DFT results

- cubic CdSe (space group F-43m, no. 216): r2SCANh formation energy -0.81 eV per atom; vs expt.: CdSe (hexagonal, P63mc): formation enthalpy = -136 kJ/mol
- L21 Ru2HfSn: DFT-HSE06 lattice constant a 6.374 Å
- LaRu4Sb12 (space group Im-3, no. 204): PBE+D3 volume 23.5 Å³ per atom
- InBr (space group Cmcm): r2SCAN+D3 formation energy -0.75 eV per atom; vs expt.: formation enthalpy = -41.9 kcal/mol (298 K)
- Tl2CeP2S7 (space group P21/c, no. 14): r2SCAN+D3 (remark: D3 may have made this false) lattice constant a 9.304 Å, lattice constant b 6.726 Å, lattice constant c 20.468 Å, cell angle β 108.26 degrees
- FeSb2O4 (space group P42/mbc, no. 135): DFT-PBEsol (remark: in its own antiferromagnetic order) magnetic moment 0.00 μB per atom
- ordered chalcopyrite ZnSnP2, structure relaxed with r2SCAN+rVV10: DFT-r2SCAN (remark: of the electrons alone, at long wavelengths) refractive index 3.24, birefringence 0.00129
- Pd (space group Fm-3m): rev-vdW-DF2 lattice constant a 3.914 Å; vs expt.: a = 3.888 Å (fcc)
- RbSc(SeO3)2 (space group P63mc): revPBE+D3 volume 17.0 Å³ per atom; vs expt.: volume = 16.57 Å³/atom (298 K, diffraction)
- α-MoO3 (space group Pnma): MS2 volume 13.6 Å³ per atom; vs expt.: volume = 12.69 Å³/atom (diffraction)
- paraelectric SbSI (space group Pnma, no. 62): optB88-vdW volume 30.8 Å³ per atom; vs expt.: volume = 29.73 Å³/atom (diffraction)
- BaGd2CuO5 (space group Pnma): PBE0 lattice constant a 12.284 Å, lattice constant b 5.714 Å, lattice constant c 7.254 Å; vs expt.: a = 12.321, b = 5.724, c = 7.226 Å (diffraction, on the paper's own axes)